DFT results

Within HSE06 hybrid DFT, antifluorite diberyllium boride is found to have an average volume per atom of 7.9 A^3/atom. As measured, it has a volume of 8.49 Å³/atom (diffraction). yttrium aluminum garnet (Y<sub>3</sub>Al<sub>5</sub>O<sub>12</sub>) was studied in DFT (PBEsol), where its total (electronic + ionic) dielectric constant equals 11.7. In the lab, it shows a static permittivity of 10.6 (garnet, single crystal, microwave frequency). Within DD-RSH-CAM, Ba<sub>3</sub>P<sub>4</sub>S<sub>16</sub>Tb<sub>2</sub> in Pbcn, no. 60 (r2SCAN-optimized structure) (remark: 4f levels left out) is found to have a calculated min. direct gap of 4.13 eV. Within AM05, A15 GaMo<sub>3</sub> in Pm-3n, no. 223 is found to have a lattice parameter a of 4.906 Å. In experiments on it, a = 4.943 Å (β-W type). Within DFT-LDA, magnesia (MgO) is found to have an average volume per atom of 9.0 A^3/atom. Experiment gives it a volume of 9.34 Å³/atom (diffraction). CuS<sub>4</sub>V<sub>2</sub> in Fd-3m, no. 227 was studied in optB88-vdW, where its longitudinal velocity of sound equals 5.86 km s⁻¹, its v<sub>T</sub> equals 2.87 km s⁻¹ and its θ<sub>D</sub> equals 373 K. rock-salt lithium bromide in Fm-3m, no. 225 was studied in r²SCANh (remark: without LO-TO splitting), where its ω<sub>max</sub>(Γ) equals 156 1/cm. Experimentally, LiBr (Fm-3m) has a highest zone-centre phonon of 171 cm⁻¹ (film, 295 K, far-infrared transmission minimum). Within r²SCAN+D4, ferric selenite (Fe<sub>2</sub>(SeO<sub>3</sub>)<sub>3</sub>) in P6<sub>3</sub>/m, no. 176 is found to have a calculated min. direct gap of 2.03 eV.